DFT results

- PbSnSeTe (R3m, No. 160), at 2 GPa: PBEsol atomic volume 28.6 A^3/atom
- CdHgSeTe (P3m1), -3% biaxial strain in the (0001) plane: Stillinger-Weber (force field) atomic volume 29.8 A^3/atom
- Au$_{3}$AgCuIn (P-6m2, No. 187), at 2.5 GPa: PBEsol calculated band-gap energy 0.00 eV
- WTe2, sheet: LDA valence band maximum below the vacuum level 4.80 eV
- Al2AsSb (R3m): PET-OMAD-S (machine-learned potential) Voigt–Reuss–Hill shear modulus 31.19 GPa, E$_{VRH}$ 79.07 GPa, elastic stiffness constant C$_{11}$ 102.5 GPa, elastic stiffness constant C$_{12}$ 33.51 GPa, elastic stiffness constant C$_{13}$ 31.56 GPa, elastic stiffness constant C$_{33}$ 112.1 GPa
- wurtzite GaAs, -2.25% uniaxial strain along [11-20], other dimensions held: HSE06@PBE calculated band-gap energy 1.43 eV; vs experiment: unstrained GaAs (cubic, F-43m): band gap = 1.42 eV (direct)
- B4N3P (Imm2): GFN1-xTB (tight binding) atomic volume 10.1 A^3/atom
- TlCl (Fm-3m, No. 225): LDA K$_{0}$ 30 GPa; vs experiment: TlCl (CsCl type, Pm-3m): bulk modulus = 23.63 GPa (single crystal, 298 K, adiabatic, ultrasonic pulse)
- MgSnN$_{2}$ (P3m1, No. 156): PBEsol enthalpy of formation -0.32 eV/atom
- CuInSe$_{2}$ (P3m1, No. 156), -1% biaxial strain in the (0001) plane: PBEsol (remark: without LO-TO splitting) top zone-centre optical mode 226 1/cm; vs experiment: unstrained CuInSe2 (I-42d): highest zone-centre phonon = 212 cm⁻¹ (unpolarised far-infrared reflectivity)
- SnSi4C5 (R3m), -2.4% uniaxial strain along [1-100]: PBEsol c-axis length 39.25 Å, calculated density 4.308 g cm⁻³, average distance from each atom to its closest neighbor 1.895 Å, shortest Sn–neighbor distance in the first coordination shell 2.045 Å, first-shell Sn bond distance (max.) 2.189 Å, average transverse strain 0.420 %
- LaNiGa$_{2}$ (Cmmm, No. 65), at 3 GPa: PBEsol a-axis length 4.160 Å, unit-cell parameter b 17.30 Å, c-axis length 4.133 Å, calculated density 7.527 g cm⁻³, average distance from each atom to its closest neighbor 2.582 Å, shortest La–neighbor distance in the first coordination shell 3.162 Å
- MgCo$_{3}$O$_{4}$ (P2/m, No. 10), -2.4% uniaxial strain along [010]: PBEsol total magnetic moment per atom 0.00 μB/atom
- ordered Si$_{0.5}$Sn$_{0.5}$ (Imm2, No. 44): GFN1-xTB (tight binding) K$_{0}$ 60 GPa
- Ga2TeS (Fmmm): PBEsol atomic volume 23.7 A^3/atom
- MoSiC$_{2}$ (P3m1, No. 156): PET-MAD-S 1.6 (machine-learned potential) enthalpy of formation 0.14 eV/atom